compound & symmetry & system & functional & remark & result & observed \\
\hline
Mo15Ta & Pm-3m, cubic & - & EAM (force field) & - & bulk modulus B 259 GPa & - \\
C5H4Br2OS2 & C2/c, monoclinic & pressurized to 4 GPa & r²SCAN+D3(BJ) & - & hole eff. mass (directional harmonic avg.) 0.744 m0 & - \\
rosiaite-type nickel antimonate & P-31m, trigonal & pressurized to 3 GPa & DFT-HSE06 & - & computed bandgap 3.48 eV & NiSb2O6 (tetragonal trirutile, P42/mnm): band gap = 3.2 eV (powder, nanostructure, UV-vis absorption) \\
Ir2HgGa & Fm-3m & - & DFT-PBEsol & without LO-TO splitting & highest optical phonon frequency at Γ 175 cm^-1 & - \\
Hf2GeSiO8 & P-4m2, tetragonal & biaxially strained by +1.5% in the (001) plane, cell otherwise fixed & mBJ & - & electron band mass 0.70 m0 & - \\
ordered GaTe0.5Se0.5 & P3m1, trigonal & ordered P3m1 structure with 33% unlike-atom pairs & evGW@r²SCAN & - & computed bandgap 1.39 eV & GaTe0.5Se0.5 (alloy, monoclinic, C2/m): band gap = 1.8 eV (nanostructure, photoluminescence) \\
MnCdSe2 & Cm, monoclinic & +0.8% (001) biaxial strain & DFT-PBEsol & - & atomic volume 26.0 Å³/atom & - \\
WPtNi2Al4 & R3m & +2.25% uniaxial strain along [11-20] & DFT-r2SCAN & - & atomic volume 13.4 Å³/atom & - \\
PbMg6O8 & Fm-3m, cubic & - & DFT-PBEsol & doubtful & hole eff. mass (directional harmonic avg.) 1.442 m0 & - \\
Co7Cu5 & P3m1, trigonal & - & MACE-MPA-0 (machine-learned potential) & - & shear modulus (VRH average) 65.70 GPa; E_VRH 173.7 GPa; elastic stiffness coefficient c11 276.8 GPa; elastic stiffness coefficient c12 152.4 GPa; elastic stiffness coefficient c13 79.63 GPa; elastic stiffness coefficient c33 292.3 GPa & - \\
Cd6Mg2Sr & Immm, orthorhombic & - & DFT-r2SCAN & - & atomic volume 24.2 Å³/atom & - \\
Pb3S2Te & P-3m1 & P3m1 order with 17% unlike pairs & MACE-MPA-0 (machine-learned potential) & - & atomic volume 29.8 Å³/atom & - \\
Co6Pt5Mn & Cmmm, orthorhombic & - & PET-OMat-S (machine-learned potential) & without LO-TO splitting & highest optical phonon frequency at Γ 262 cm^-1 & - \\
CdCaOS & P6_3mc, hexagonal & +0.5% uniaxial strain parallel to [0001] & DFT-HSE06 & - & atomic volume 19.8 Å³/atom & - \\
CuPS3 & C2/m, monoclinic & ordered C2/m structure with 57% unlike-atom pairs & DFT-PBEsol & - & a 10.39 Å; b-axis lattice constant 6.355 Å; c-axis lattice parameter 7.618 Å; crystal density 3.113 g/cm3; average distance from each atom to its closest neighbor 2.102 Å & - \\
ZnHg2PbTe4 & R3m, rhombohedral & - & MACE-MPA-0 (machine-learned potential) & - & atomic volume 37.7 Å³/atom & - \\
monoclinic Cu2GeS3 & Cc & +1.12% shear strain between [001] and [010] & DFT-PBEsol & - & computed minimum direct band gap 0.182 eV & unstrained Cu2GeS3 (Cc): band gap = 1.59 eV (exciton photoluminescence) \\
Ni3VSe4 & P-42m, tetragonal & -1% (001) biaxial strain & HSEsol & - & atomic volume 17.7 Å³/atom & - \\
In3Rh & P4_2/mnm, tetragonal & - & optB88-vdW & doubtful: it includes the strain energy of another functional's geometry & ΔEf -0.22 eV/atom & - \\
GaAlZnSe2Te2 & C2, monoclinic & - & DFT (LDA) & - & computed bandgap 1.24 eV & - \\
GaPtV & Cmcm, orthorhombic & - & MACE-MPA-0 (machine-learned potential) & - & bulk modulus B 164 GPa & - \\
AlPt5 & P4/mmm, tetragonal & - & PET-OMat-S (machine-learned potential) & - & bulk modulus B 221 GPa & - \\
In4Ge4Te3S & Pm, monoclinic & - & HSE12 & - & computed minimum direct band gap 0.657 eV & - \\
AuNi2Hf2 & P4/mbm, tetragonal & -1% (100) biaxial strain & DFT-PBEsol & - & atomic volume 15.4 Å³/atom & - \\